Crystal & Symmetry & Case & Theory & Remark & Result & lab value \\
\hline
Zr5Ge3N & P6_3/mcm, hexagonal & B-on-N substitution, 1 out of 4 & r2SCAN+SOC & - & density of electronic states g(E) within roughly 0.4 eV on either side of the Fermi level 0.462 states/eV per atom & - \\
Cu2Ti3O8 & C2/m, monoclinic & Nb-on-Ti substitution (site 1 of 2), 1 out of 6 & PET-OMat-S+D3(BJ) (machine-learned potential) & not the ground state & substitutional energy 1.07 eV & - \\
Ta2SnSe4 & Imm2, orthorhombic & (100) slab, film thickness 8.5 Å & HISS & doubtful: it includes the strain energy of another functional's geometry & γ_surf 0.87 J/m^2 & - \\
MgZr2Sn & I4/mmm, tetragonal & - & DFT-PBEsol & - & density of electronic states g(E) within roughly 0.4 eV on either side of the Fermi level 0.680 states/eV per atom & - \\
MgZn3S4 & I-42m & Au substituting for Mg, 1 in 4 & DFT-HSE06 & - & computed widest DOS gap near the Fermi level E_F 2.352 eV; computed E_gap (HOMO-LUMO) 0.000 eV; max. atomic spin moment m_s 0.245 μB & Zn0.75Mg0.25S (alloy, P63mc): band gap 3.95 eV (film, 300 K, optical transmission) \\
ZnSe & R3m & (11-20) surface, 4.0 Å film & PET-MAD-S 1.6 (machine-learned potential) & - & γ_surf 0.35 J/m^2 & ZnSe (F-43m): surface energy 0.6 J/m² ((110) face, fracture energy, fracture experiments) \\
ordered TiPtS1.5Se2.5 & Pm, monoclinic & P-on-S substitution (site 3 of 3), 1 out of 6 & OFR2 & - & density of electronic states g(E) within roughly 0.4 eV on either side of the Fermi level 0.328 states/eV per atom & - \\
Pb2CdSSe2 & Imm2, orthorhombic & neutral Cd self-interstitial, relative to the pure elements, supercell of 30 atoms & DFT-r2SCAN & - & E_form 2.00 eV & - \\
Ge5Si & P2_1, monoclinic & - & HSE12 & - & computed minimum direct band gap 1.367 eV & - \\
CuNiO2 & C2/m, monoclinic & - & DFT (LDA) & - & computed band-gap energy 0.00 eV & CuNiO2 (phase not stated): band gap 2.4 eV (sol-gel film, grain size 115 nm) \\
Au2In2Bi & Cmc2_1, orthorhombic & (100) slab, film thickness 8.6 Å & DFT-r2SCAN & - & electron work function 4.28 eV & - \\
Pb4SnSe4Te & R-3m, rhombohedral & - & AM05 & doubtful & direction-averaged hole mass m_h (harmonic mean) 0.103 mₑ & - \\
Ga2AlSb3 & Cmc2_1, orthorhombic & (100) slab, film thickness 13.0 Å & DFT-HSE06 & - & avg. NN distance r_NN 2.640 angstrom; extent of the slab's atomic coordinates along the surface normal 11.31 angstrom; minimum distance between any two atoms 2.611 angstrom & - \\
PtPdS4 & P21/c & I substituting for S (next to 2 Pd and 1 S), 3.12% I & DFT-HSE06 & - & computed widest DOS gap near the Fermi level E_F 1.119 eV; computed E_gap (HOMO-LUMO) 1.119 eV; total spin moment per cell 1 μB; max. atomic spin moment m_s 0.453 μB & - \\
Cd7Se5Te2 & R3m, rhombohedral & Li-on-Cd substitution (site 7 of 7), 1 out of 21 & DFT-PBEsol & - & computed E_gap (HOMO-LUMO) 0.000 eV & - \\
BaCaCuAl & R3m & Zn substituting for Al, 1 in 7 & PET-OMat-S (machine-learned potential) & - & substitutional energy -0.07 eV & - \\
AgZn2Ga & R3m, rhombohedral & In-on-Zn substitution (site 1 of 2), 25% In doping & DFT-PBEsol & - & density of electronic states g(E) within roughly 0.4 eV on either side of the Fermi level 0.297 states/eV per atom & - \\
Ga2AlP2As & Pmm2, orthorhombic & neutral missing Ga atom (site 4 of 4), relative to the pure elements, supercell of 24 atoms & DFT-HSE06 & doubtful: it includes the strain energy of another functional's geometry & E_form 5.34 eV & - \\
Mg2Pb2SnS5 & R-3m & - & MACE-MPA-0 (machine-learned potential) & without LO-TO splitting & highest optical phonon frequency at Γ 329 cm-1 & - \\
pentatitanium trisilicide & I4/mcm, tetragonal & neutral B interstitial, 32 atoms per supercell & DFT-HSE06 & - & density of electronic states g(E) within roughly 0.4 eV on either side of the Fermi level 0.684 states/eV per atom & - \\
CdI2-type nickel dioxide & - & Hf-on-Ni substitution, 1 out of 9 & r2SCAN+D3(BJ) & - & cell length a 2.822 angstrom; ⟨d⟩ from the doped site to its 6 NNs 2.057 angstrom; change in cell volume per atom 6.058 % & - \\
CaSnO3 & R-3 & Hf substituting for Ca, 1 in 6 & B1WC & - & computed E_gap (HOMO-LUMO) 1.516 eV & - \\
SrYBS4 & P2_1/m, monoclinic & neutral S antisite on the B site, 28 atoms per supercell & DFT-r2SCAN & - & total spin moment per cell 1 μB; max. atomic spin moment m_s 0.210 μB & - \\
Pd2Al & Pnma, orthorhombic & (001) slab, film thickness 15.6 Å & PET-OMAD-S (machine-learned potential) & - & γ_surf 1.83 J/m^2 & - \\